First-principles data

crystal, symmetry, theory, mean atomic volume [Å³ per atom], measured
tantalum niobium oxide (TaNbO5), "C2/m, no. 12", DFT-PBEsol, 14, -
Ta-Nb-Cr compound Ta3NbCr8, "P3m1, no. 156", MACE-MPA-0 (machine-learned potential), 14, -
potassium strontium chloride (KSrCl3), "P4/mbm, no. 127", DFT-r2SCAN, 33, -
hafnium tantalum tungsten nitride (Hf3TaW2N6), "P-6, no. 174", SevenNet-0 (machine-learned potential), 12, -
AuCoAs2, P-3m1, SevenNet-l3i5 (machine-learned potential), 17, -
L12-ordered AgAu3, -, PW91, 18, -
Ca2SeO, P4/mmm, DFT-PBEsol, 20, -
aluminum gallium fluoride (AlGa2F9), "P-3m1, no. 164", SevenNet-0 (machine-learned potential), 13, -
iron nickel sulfide (FeNiS4), "P2/m, no. 10", DFT (LDA), 13, -
yttrium oxide (Y2O3), "R-3c, no. 167", MACE-MPA-0+D3(BJ) (machine-learned potential), 15, Y2O3 (Ia-3): volume 14.91 Å³/atom (diffraction)
Cs2Mg2Br3I3, "P-6m2, no. 187", RPBE, 45, -
Zr4Al2SbP, "Pm, no. 6", DFT-PBE, 20, -
CdAs2O6, P-31m, DFT-PBEsol, 11, "volume 10.91 Å³/atom (293 K, diffraction)"
tin germanide (SnGe3), "C2/m, no. 12", PET-OMAD-S (machine-learned potential), 26, -
Mn-Fe-Co-Ni compound MnFe2CoNi2, "P2/m, no. 10", DFT-PBE, 12, -
In5P3As2, "Cm, no. 8", PET-MAD-S 1.6 (machine-learned potential), 27, -